crystal & symmetry & system & method & remark & result & measured \\
\hline
I6 Rb1 Ta1 & R3̄m & - & DFT (r2SCAN) & doubtful: it relaxed to a cell whose proportions differ from the given one's by over 8% & directionally averaged hole effective mass (harmonic mean) 1.029 m_e & - \\
Ag1 Gd2 Zn1 & P4/mmm & +1% (001) biaxial strain & PBEsol+U & - & calculated VBM–CBM gap 0.00 eV & - \\
Ag6 Cu1 & C2/m & shear strain of +1.8% between the [100] and [010] directions & DFT (PBEsol) & - & elastic strain energy 0.841 meV/atom; shear stress 0.968 GPa & - \\
perfluoronaphthalene (C₁₀F₈) & - & +1.6% uniaxial deformation along [010] & PET-OMat-S+D3(BJ) (machine-learned potential) & - & elastic strain energy 0.018 meV/atom; σ (uniaxial, tension positive) 0.045 GPa & - \\
Fe1 Ir2 Mo1 & Pmmm & - & AM05 & not the ground state & volume 13.6 Å³/atom & - \\
As2 Cr3 O8 & P1̄ & - & DFT (r2SCAN) & not the ground state; doubtful & directionally averaged hole effective mass (harmonic mean) 4.320 m_e & - \\
Au6InSb & Pmm2 & +1.5% uniaxial strain along [100] & hybrid DFT (HSE06) & - & calculated VBM–CBM gap 0.00 eV & - \\
Au1 Sb1 Sn4 & R3̄m & - & DFT (r2SCAN) & - & N(E) within ~0.2 eV of EF 0.418 states/eV per atom & - \\
Ce1 Mg1 P2 Pd2 & P3̄m1 & - & DFT (r2SCAN) & - & volume 17.4 Å³/atom & - \\
TiNi3 & P21/m & - & MACE-MPA-0 (machine-learned potential) & - & G_VRH 71.82 GPa; Young's modulus (Voigt–Reuss–Hill average) 188.8 GPa; Poisson's ratio νH in the Hill approximation 0.314; longitudinal sound velocity vl (polycrystalline) 5.831 km/s; polycrystalline transverse sound velocity 3.035 km/s; elastic Debye temperature θD 442.6 K & - \\
F2 O2 Pd1 & P1̄ & +1.6% (100) biaxial strain & rev-vdW-DF2 & - & elastic strain energy 1.549 meV/atom; avg. in-plane stress (+ = tension) 1.504 GPa & - \\
C24H16 & P21 & - & rVV10 & - & a 6.123 Å; cell length b 7.155 Å; c-axis length 16.68 Å; ρ 1.390 g/cc; average nearest-neighbour interatomic distance 1.152 Å; lattice parameter β (conventional cell) 95.79 ° & a = 6.157, b = 7.252, c = 16.757 Å (single crystal, single-crystal X-ray diffraction, on the paper's own axes) \\
Y2Li2In & P4/mbm & - & r2SCAN-L & doubtful & N(E) within ~0.2 eV of EF 1.020 states/eV per atom & - \\
Cu7 O12 Sc1 & Im3̄ & +3% (110) biaxial strain & DFT-LDA & - & N(E) within ~0.4 eV of EF 0.493 states/eV per atom & - \\
K1 La1 O6 Ta2 & Fm3̄m & - & DFT (PBEsol) & - & N(E) within ~0.2 eV of EF 0.286 states/eV per atom & - \\
Se3 Si2 & P3̄1m & - & rev-vdW-DF2 & - & N(E) within ~0.2 eV of EF 0.379 states/eV per atom; G_VRH 16.97 GPa; Young's modulus (Voigt–Reuss–Hill average) 44.12 GPa; C11 102.4 GPa; C12 34.42 GPa; C13 14.57 GPa & - \\
Gd1 Ni1 P2 & P4/nmm & - & DFT (PBEsol) & - & volume 16.1 Å³/atom & - \\
In5 Ni1 & P4/mmm & - & hybrid DFT (HSE06) & doubtful: it includes the strain energy of another functional's geometry & total-energy difference E − E_Pmma 57.81 meV/atom & - \\
SnO2 & C2/m & - & DFT (PBEsol) & - & formation energy -1.72 eV/atom & SnO2 (tetragonal, P42/mnm): formation enthalpy = -580.7 kJ/mol (298 K) \\
Al1 Ga6 Mg1 & P4/mmm & - & r2SCAN+rVV10 & - & N(E) within ~0.2 eV of EF 0.347 states/eV per atom & - \\
Ga12 W1 & Im3̄ & same cell size and shape as WAl₁₂ & DFT (PBEsol) & - & calculated VBM–CBM gap 0.00 eV & - \\
In6 Pt1 Rh2 & P3̄m1 & same cell size and shape as Mg₆Rh₂Pt & DFT (PBEsol) & - & calculated VBM–CBM gap 0.00 eV & - \\
Al1 O6 Pb2 Ta1 & P4/mmm & - & SevenNet-l3i5 (machine-learned potential) & - & volume 12.6 Å³/atom & - \\
Sn4S3Te & C2/m & on the lattice of Ge4S3Te & hybrid DFT (HSE06) & - & calculated VBM–CBM gap 0.00 eV & - \\
Ag1 Co4 Ni3 & P3m1 & -1.5% (0001) biaxial strain & MACE-MPA-0 (machine-learned potential) & - & volume 11.6 Å³/atom & - \\
B2 NiMn & Pm-3m & -2% uniaxial strain along [001] & PBEsol+SOC & - & net spin moment 2.14 μB per atom & - \\
NaAgI6 & P-1 & +1.5% biaxial strain in the (001) plane, other dimensions held & DFT (r2SCAN) & - & elastic strain energy 1.291 meV/atom; avg. in-plane stress (+ = tension) 0.296 GPa & - \\
Ag2 Ca1 S2 & P3̄m1 & P = 10 GPa & DFT-LDA & - & directionally averaged hole effective mass (harmonic mean) 0.362 m_e; median ħω of optical transitions 4.884 eV & - \\
TbSF & P4/nmm & - & MS-B86bl & doubtful: it includes the strain energy of another functional's geometry & formation energy -2.81 eV/atom & - \\
Au1 Ba2 N1 & Cmcm & - & DFT (r2SCAN) & - & distance from N to its farthest first-shell neighbor 2.865 Å & - \\
S8 V5 & C2/m & +1% (100) biaxial strain & hybrid DFT (HSE06) & - & calculated VBM–CBM gap 0.82 eV & - \\
BaSeI & Immm & on the lattice of BaSeBr & DD-r2SCANH & - & calculated direct band gap 3.550 eV & - \\